Calculated properties

crystal, symmetry, functional, average volume per atom [A^3/atom], lab value
LiLa₂MoO₆, P2₁/c, HSE06, 13, "volume 12.54 Å³/atom (295 K, diffraction)"